Computed values

At the HSE06+D3(BJ) level, Pt3SnTe8 (P-3m1) shows a calculated band gap Eg of 0.00 eV.
According to hybrid DFT (HSE06), Mo4Co2Ta3 (P-3m1) has a calculated band gap Eg of 0.00 eV.
At the CAM-B3LYP level, bismuthinite (Bi2S3) (Pnma) (+3% biaxial strain in the (100) plane) shows a calculated band gap Eg of 4.56 eV. When unstrained Bi2S3 (orthorhombic, Pnma) is measured, the band gap is 1.3 eV.
At the DFT (PBEsol) level, Cd4SnTe5 (I4/mmm) shows a calculated band gap Eg of 0.00 eV.
At the SCAN level, Zn2SSe (Cm) (Cm site ordering, fraction of unlike pairs = 61%) shows a calculated band gap Eg of 2.10 eV.
At the DFT (r2SCAN) level, Sn4GaCu3Sr2 (P-4m2) (same cell size and shape as Sr2Ag3GaSn4) shows a calculated band gap Eg of 0.00 eV.
According to DFT (r2SCAN), Zn4RhIrCa2 (Amm2) has a calculated band gap Eg of 0.00 eV.
According to DFT (LDA), Sn3GeSe8 (P-3m1) has a calculated band gap Eg of 0.18 eV.
According to hybrid DFT (HSE06), IrCaO3 (P6322) (6 GPa) has a calculated band gap Eg of 0.00 eV. In the lab, IrCaO3 (post-perovskite, Cmcm) at ambient pressure shows a band gap of 0.34 eV (resistivity).
At the DD-RSH-CAM level, C6H6In2F2O4 (P-1) (0.5 GPa) shows a calculated band gap Eg of 5.79 eV.
At the PBEsol+SOC level, NiTa2O6 (Cmmm) (remark: not the ground state) shows a calculated band gap Eg of 0.25 eV.
At the mTASK level, Bi2Sr3O8 (R-3m) shows a calculated band gap Eg of 2.81 eV.
According to DFT (r2SCAN), ScBiO2 (R-3m) has a calculated band gap Eg of 0.00 eV.
At the hybrid DFT (HSE06) level, Zr2Hf2SSe7 (P3m1) shows a calculated band gap Eg of 0.93 eV.
According to optB88-vdW, antifluorite Mg2C has a calculated band gap Eg of 0.85 eV.
According to PBEsol+D3(BJ), SnBaF6 (Fm-3m) (under biaxial strain of +1.6% in the (111) plane) has a calculated band gap Eg of 5.83 eV.
According to DD-RSH-CAM, YLi2RbCl6 (R-3) has a calculated band gap Eg of 9.07 eV.
According to PBEsol+D3, LiAlSiGeO6 (P2) (+1% biaxial strain in the (010) plane) has a calculated band gap Eg of 4.34 eV.
At the B3LYP level, In2Al4As5Bi (P3m1) shows a calculated band gap Eg of 0.87 eV.
At the GW (G0W0 from r²SCAN) level, C10H12Br2CuN4O2 (P-1) shows a calculated band gap Eg of 3.33 eV.
According to PBEsol+DMFT, Zn2CrS4 (Aem2) has a calculated band gap Eg of 0.00 eV.
At the HSE06+D3(BJ) level, C6H12AgN2O8 (P-1) shows a calculated band gap Eg of 0.00 eV.
According to hybrid DFT (HSE06), CsNaPdSi2 (P-6m2) has a calculated band gap Eg of 0.87 eV.
At the DFT (r2SCAN) level, Ni4Y3Si4 (Immm) shows a calculated band gap Eg of 0.00 eV.
At the TPSS level, marcasite FeS2 (Pnnm) (-1.2% uniaxial strain along [010]) shows a calculated band gap Eg of 1.04 eV.
According to r²SCAN+D3(BJ), Ga2InTeSe2 (P3m1) (under biaxial strain of -1% in the (0001) plane) has a calculated band gap Eg of 0.73 eV.
According to revTPSS, L12 GaFe3 has a calculated band gap Eg of 0.00 eV.
According to DFT (PBEsol), In3Al5Cu4Fe2 (C2) has a calculated band gap Eg of 0.00 eV.
At the hybrid DFT (HSE06) level, Pt2PdCo3 (Amm2) ((110)-layered antiferromagnetic order) shows a calculated band gap Eg of 0.00 eV.
According to DFT (r2SCAN), SnCoAg2S4 (I-4) (under biaxial strain of -1% in the (001) plane) has a calculated band gap Eg of 1.02 eV.
At the DFT (r2SCAN) level, A15 IrCr3 (5 GPa) shows a calculated band gap Eg of 0.00 eV. When IrCr3 (Pm-3n) at ambient pressure is measured, the band gap is 0 eV (a metal, no gap).
According to hybrid DFT (HSE06), high quartz (SiO2) has a calculated band gap Eg of 7.50 eV. When SiO2 (α-quartz, P3121) is measured, the band gap is 8.9 eV.